Computed values

Crystal & Space group & System & measured & Functional & Remark & Result \\
\hline
B3Al5N8 & Pm, #6 & - & - & PBEsol & doubtful & electron effective mass m* 0.88 m_e \\
MgZnSn4O10 & Amm2, #38 & - & - & MACE-MPA-0 (machine-learned potential) & - & atomic volume 13.5 Å3/atom \\
TiWCN & Pmm2, #25 & - & - & PBEsol & - & mean density of states in a window of roughly ±0.2 eV centred on E_F 0.645 states/eV per atom; average electron speed at the Fermi level 2.510 10⁵ m/s \\
lanthanum bismuthide (LaBi) & Fm-3m, #225 & - & bulk modulus = 52 GPa (rock salt (B1), powder, high-pressure synchrotron XRD) & PET-OMat-S (machine-learned potential) & - & compression modulus 46 GPa \\
dhcp Al & P63/mmc & - & Al (phase not stated): density = 2.7 g/cm³ (4.2 K, 99.7% purity) & PBE & - & theoretical density 2.703 g/cc; mean nearest-neighbor separation 2.852 Å; a 2.852 Å; lattice constant c 9.412 Å; ⟨d_NN⟩ (Al site, 12-fold coordination) 2.862 Å \\
bcc iron & - & - & longitudinal speed of sound = 5900 m/s, or 5.9 km/s (298 K), transverse speed of sound = 3.22 km/s (soft iron), Debye temperature = 470 K (α (bcc), ferromagnetic) & PET-OMat-S (machine-learned potential) & - & longitudinal sound velocity v_l (polycrystalline) 5.326 km/s; v_t (polycrystal) 3.162 km/s; θ_D from the mean sound velocity 463.3 K \\
Sr2ZrTiO6 & P4/mmm & - & - & LDA & doubtful & electron effective mass m* 0.65 m_e \\
marcasite-type iron diselenide & Pnnm, #58 & - & - & PET-OMat-S (machine-learned potential) & - & min. optical phonon freq. at Γ (imag. as negative) 147.0 cm^-1 \\
SnSSe & - & sheet & - & PBEsol & doubtful & electron affinity χ 5.09 eV \\
GST-225 (Ge2Sb2Te5) & Cm, #8 & biaxial ε_∥ = +2.4%, (100) plane & - & r²SCAN & - & longest Te bond length in the first coordination shell 3.431 Å; out-of-plane strain ε_⊥ for the (100) orientation -2.337 % \\
K2TaNbO6 & P4/mmm & - & - & PBEsol & doubtful & min. NN distance for Nb 1.992 Å \\
SrMg3Ni2O6 & Cm & - & - & PBE+U & - & formation enthalpy -2.33 eV per atom \\
LaYAl2O6 & I-42m, #121 & - & - & PBEsol & doubtful & directionally averaged hole effective mass (harmonic mean) 1.051 m_e \\
fcc titanium & - & - & Ti (P63/mmc): volume = 17.66 Å³/atom (diffraction) & CHGNet 0.3.0 (machine-learned potential) & - & atomic volume 17.4 Å3/atom \\
MgZnTe2 & R3m & at 1 GPa & - & PBEsol & - & volume strain ε_V -2.189 % \\
ZnInAlO4 & Imma & +1.12% shear strain between [100] and [001] & - & r²SCAN & - & mean nearest-neighbor separation 1.969 Å; shortest In nearest-neighbour distance 2.126 Å; longest In bond length in the first coordination shell 2.163 Å \\
VHf2S2Se4 & C2/m, #12 & - & - & PBE+D3(BJ) & doubtful & theoretical density 6.809 g/cc; mean nearest-neighbor separation 2.500 Å; a 18.36 Å; lattice parameter b 3.513 Å; lattice constant c 5.958 Å; β angle of the conventional unit cell 90.28 ° \\
perovskite calcium titanium oxide & Pnma, #62 & (001) in-plane biaxial strain of +2%, no out-of-plane cell relaxation & - & PBEsol & doubtful & directionally averaged hole effective mass (harmonic mean) 1.856 m_e \\
ZrGa2-type TiAl2 & - & uniaxial strain ∥ [100]: -1.2% & - & PBE & - & longest Ti bond length in the first coordination shell 2.999 Å; avg. transverse strain ε_T 0.308 % \\
Cd2SSe & P3m1, #156 & uniaxial strain ∥ [0001]: -0.75% & - & PBEsol & - & atomic volume 26.2 Å3/atom \\
Fe4N & Pm-3m & - & saturation moment per atom = 1.78 μB (cubic, low temperature) & PBE & - & net spin moment 1.94 μB/atom \\
TaReMo2P4 & Pmm2 & +2% biaxial strain in the (001) plane, other dimensions held & - & PBEsol & - & mean density of states in a window of roughly ±0.2 eV centred on E_F 0.427 states/eV per atom \\
ScAu2 & Fd-3m, #227 & - & - & r²SCAN & without LO-TO splitting & highest-frequency Γ mode without LO–TO splitting 232 cm^-1 \\
cesium fluorosilicate (Cs2SiF6) & Fm-3m, #225 & - & - & GW (G₀W₀@PBEsol) & - & computed direct band gap 11.01 eV \\